Simulation summary

ordered Sr<sub>0.5</sub>Ca<sub>0.5</sub>O [No. 123] was studied in PET-OMAD-S (machine-learned potential), where its atomic volume equals 15.3 Å^3/atom.
WTiGe<sub>2</sub>Si<sub>2</sub> [No. 99] was studied in PBEsol, where its atomic volume equals 14.4 Å^3/atom.
Within PET-OMat-S (machine-learned potential), Sn<sub>2</sub>Co [No. 140] is found to have an atomic volume of 18.6 Å^3/atom. Experiment gives it a volume of 18.42 Å³/atom (diffraction).
cubic Na<sub>2</sub>S ((001) in-plane biaxial strain of -1%) was studied in PET-OMAD-S (machine-learned potential), where its atomic volume equals 22.7 Å^3/atom. When unstrained Na2S (Fm-3m) is measured, the volume is 23.39 Å³/atom (diffraction).
Within CHGNet 0.3.0 (machine-learned potential), rock-salt BaS [No. 225] ((110) in-plane biaxial strain of -1.6%) is found to have an atomic volume of 32.8 Å^3/atom. Measurements on unstrained BaS (Fm-3m) find a volume of 32.58 Å³/atom (diffraction).
Within PBE, Cd4Te3Se [P-43m] is found to have an atomic volume of 34.7 Å^3/atom.
sphalerite-type CdTe (-2% uniaxial strain parallel to [111]) was studied in PET-OMat-S+D3(BJ) (machine-learned potential), where its atomic volume equals 34.5 Å^3/atom. When unstrained CdTe (F-43m) is measured, the volume is 34.01 Å³/atom (diffraction).
Within PET-OMAD-S (machine-learned potential), antifluorite Rb<sub>2</sub>Te is found to have an atomic volume of 49.9 Å^3/atom.
Within LDA, WMoSi4 [Cmmm] is found to have an atomic volume of 13.2 Å^3/atom.
Within PBEsol, half-Heusler ScNiSb [No. 216] (-2.4% uniaxial strain parallel to [001]) is found to have an atomic volume of 18.1 Å^3/atom.
zinc-blende AlP was studied in r2SCAN+D3(BJ), where its atomic volume equals 20.3 Å^3/atom.
Within PBE, CsCl-type RuAl is found to have an atomic volume of 13.7 Å^3/atom. As measured, it has a volume of 13.39 Å³/atom (diffraction).
Within Stillinger-Weber (force field), wurtzite ZnS is found to have an atomic volume of 19.7 Å^3/atom. When it is measured, the volume is 19.81 Å³/atom (diffraction).
Within r2SCAN, diamond cubic Si [Fd-3m] is found to have an atomic volume of 20.2 Å^3/atom. Measurements on Si (Fd-3m) find a volume of 20.02 Å³/atom (diffraction).
Within EDIP (force field), 2H-SiC ((0001) in-plane biaxial strain of +3%) is found to have an atomic volume of 10.8 Å^3/atom. In the lab, unstrained SiC (P63mc) shows a volume of 10.34 Å³/atom (diffraction).
Within PBE, Hg2STe [P3m1] is found to have an atomic volume of 31.9 Å^3/atom.
BN [No. 216] (5 GPa) was studied in PBEsol, where its atomic volume equals 5.8 Å^3/atom. Measurements on BN (F-43m) at ambient pressure find a volume of 5.91 Å³/atom (diffraction).
Within r2SCAN, InAl<sub>3</sub>N<sub>2</sub>As<sub>2</sub> [No. 115] is found to have an atomic volume of 16.4 Å^3/atom.
zinc-blende GaSb ((001) in-plane biaxial strain of -1.2%) was studied in PBEsol, where its atomic volume equals 28.1 Å^3/atom.
Within PET-OMat-S (machine-learned potential), AlB<sub>2</sub>N<sub>3</sub> [No. 119] ((100) in-plane biaxial strain of -1%) is found to have an atomic volume of 7.3 Å^3/atom.
hexagonal close-packed Zr (+1.2% uniaxial strain parallel to [11-20]) was studied in MEAM (force field), where its atomic volume equals 23.3 Å^3/atom. In experiments on unstrained Zr (P63/mmc), the volume is 23.28 Å³/atom (diffraction).
NaInS<sub>2</sub> [No. 166] was studied in PBEsol, where its atomic volume equals 20.7 Å^3/atom. In experiments on it, the volume is 20.76 Å³/atom (diffraction).
YHf2B6 [R-3m] was studied in PET-OMAD-S (machine-learned potential), where its atomic volume equals 10.4 Å^3/atom.
Within PET-OMAD-S (machine-learned potential), TlBiSe<sub>2</sub> [No. 166] is found to have an atomic volume of 28.6 Å^3/atom.
Ga<sub>2</sub>InN<sub>3</sub> [No. 119] was studied in PET-OMAD-S (machine-learned potential), where its atomic volume equals 12.7 Å^3/atom.
TaWMo [No. 107] was studied in SevenNet-0 (machine-learned potential), where its atomic volume equals 16.7 Å^3/atom.
ordered Zr<sub>0.5</sub>Ti<sub>0.5</sub>Si<sub>2</sub> [No. 22] was studied in optB88-vdW, where its atomic volume equals 15.7 Å^3/atom.
Within PET-OMat-S (machine-learned potential), PtS [P42/mmc] (-1.5% biaxial strain in the (001) plane) is found to have an atomic volume of 18.7 Å^3/atom. Measurements on unstrained PtS (P42/mmc) find a volume of 18.36 Å³/atom (diffraction).
Within RPBE, AgAl [I41/amd] is found to have an atomic volume of 17.6 Å^3/atom. In the lab, AgAl (R-3m) shows a volume of 17.18 Å³/atom (diffraction).
Within PBE, AlNbC<sub>2</sub> [No. 156] is found to have an atomic volume of 12.5 Å^3/atom.
Within SevenNet-l3i5 (machine-learned potential), NbTaMo [No. 107] is found to have an atomic volume of 17.5 Å^3/atom.
Ga<sub>2</sub>NP [No. 26] was studied in WC, where its atomic volume equals 15.3 Å^3/atom.